Ti3O5(OH)2 in C2/m by AM05 => cell volume per atom 11.7 Å^3/atom; vs experiment: volume = 11.31 Å³/atom (300 K, diffraction)
rhombohedral Bi2Te3 in R-3m by HSEsol (remark: the highest of several in any direction) => wavenumber of the LO mode at the zone centre 149 cm^-1
PbBiO2Cl in Cmcm by revPBE => E_form -1.16 eV atom⁻¹
FeAl2O4 in Fd-3m by HSE06 => cell volume per atom 9.6 Å^3/atom; vs experiment: volume = 9.69 Å³/atom (diffraction)
cotunnite-type SnCl2 by HSE06+D3 => calculated energy gap 3.88 eV; vs experiment: band gap = 3.9 eV
zinc blende BP in F-43m by PBE+D3 => bulk modulus B 170 GPa; vs experiment: bulk modulus = 170 GPa (zincblende)
LaAuSb2 in P4/nmm by r2SCAN+D4 => E_form -0.87 eV atom⁻¹
CoTa2O6 in P42/mnm by HSEsol => spin moment of cobalt 2.62 Bohr magnetons
defect chalcopyrite HgGa2Se4 in I-4, on the r2SCAN+rVV10 structure by GLLB-SC => calculated energy gap 1.88 eV; vs experiment: band gap = 1.95 eV (300 K, unpolarized, optical absorption)
Ca2AlNbO6 in P21/c by B3LYP (remark: of the electrons alone, at long wavelengths) => refractive index 2.00, linear birefringence 0.0144
Bi2Hg3S2Cl8 in C2/m by vdW-DF3-opt2 => calculated min. direct gap 2.91 eV; vs experiment: band gap = 3.26 eV (optical measurement)
ZB InP by vdW-DF-cx => lattice parameter a 5.894 angstrom; vs experiment: a = 5.87 Å (cubic, single crystal)
Eu9MgB20O41S2 in P63/m by RPBE (remark: it relaxed far from the starting structure) => net magnetization 0.78 Bohr magnetons per atom
Heusler Co2MnSi in Fm-3m by r2SCAN+rVV10 => net magnetization 1.25 Bohr magnetons per atom; vs experiment: saturation moment per atom = 1.27 μB
LuNiC2 in Amm2 by HSE06 => ΘD 509 K; vs experiment: LuNiC2 (monoclinic CDW superstructure, Cm): Debye temperature = 500 K (single crystal, calorimetric, low temperature specific heat)
KIn(TeO3)2 in Pnma, on the r2SCAN structure by LAK => calculated min. direct gap 3.44 eV